Calculated properties

Formula & Space group & Functional & K$_0$ [GPa] & experiment \\
\hline
magnesium bromide MgBr$_2$ & P$\bar{3}$m1, #164 & r2SCAN+rVV10 & 21 & - \\
Ca6Pd5 & C2/m & DFT-r2SCAN & 45 & - \\
InLu$_7$O$_{32}$Y$_8$ & Cm, #8 & DFT-r2SCAN & 165 & - \\
intermetallic ZrMnPt$_6$ & P4/mmm, #123 & DFT-r2SCAN & 231 & - \\
titanium gallium oxide Ti$_6$Ga$_2$O & Fm$\bar{3}$m, #225 & DFT-r2SCAN & 146 & - \\
Pb23Sn8NbTe32 & Cm & r2SCAN+rVV10 & 39 & - \\
Zr2N & I41/amd & DFT-r2SCAN & 169 & - \\
intermetallic CoCu & P3m1, #156 & DFT-r2SCAN & 186 & - \\
barium magnesium oxide Ba$_2$MgO$_3$ & C2/c, #15 & DFT-r2SCAN & 78 & - \\
intermetallic MnAu$_8$ & I4/mmm, #139 & DFT-r2SCAN & 147 & - \\
AuGe$_{15}$Se$_8$Te$_8$ & P1, #1 & DFT-r2SCAN & 26 & - \\
tongbaite (C$_2$Cr$_3$) & - & DFT-PBEsol & 350 & bulk modulus = 292 GPa (powder, synchrotron XRD in a diamond anvil cell to 44.5 GPa) \\
scandium thallium sulfide Sc$_4$TlS$_2$ & Cmcm, #63 & DFT-r2SCAN & 88 & - \\
ordered Cd$_{0.8}$Zn$_{0.2}$O & R3m, #160 & DFT-r2SCAN & 111 & - \\
P$_4$S$_4$ & P2$_1$/c, #14 & r2SCAN+rVV10 & 12 & - \\
Cl$_3$NW & P$\bar{1}$, #2 & r2SCAN+D4 & 13 & - \\
Al7Ta16SbO48 & Fmmm & DFT-r2SCAN & 226 & - \\
potassium bismuth copper sulfide KBi$_2$CuS$_4$ & Cmc2$_1$, #36 & r2SCAN+rVV10 & 39 & - \\
Sr3CuZn3 & C2/m & DFT-r2SCAN & 31 & - \\
intermetallic TiPt$_7$ & I4/mmm, #139 & DFT-r2SCAN & 260 & - \\
BHf$_5$N$_4$ & Cmcm, #63 & DFT-r2SCAN & 263 & - \\
titanium germanide Ti$_3$Ge & P4$_2$/n, #86 & DFT-r2SCAN & 127 & - \\
ordered Hg$_{0.2}$Zn$_{0.8}$Te$_{0.2}$Se$_{0.8}$ & I$\bar{4}$m2, #119 & r2SCAN+rVV10 & 61 & - \\
intermetallic LaPd$_{12}$ & I4/mmm, #139 & DFT-r2SCAN & 157 & - \\